DFT results

CoCl2 (C2/m) by rVV10 -> V/N 20.8 Å^3/atom; vs observed: CoCl2 (R-3m): volume 21.09 Å³/atom (diffraction)
Al2B2N3Sb (Amm2, #38), at 4 GPa by LDA -> V/N 13.0 Å^3/atom
AlAs2B (P-4m2, #115) by LDA -> V/N 17.9 Å^3/atom
ordered Ta0.5Nb0.5O2 (Pmmm, #47) by r²SCAN -> V/N 11.8 Å^3/atom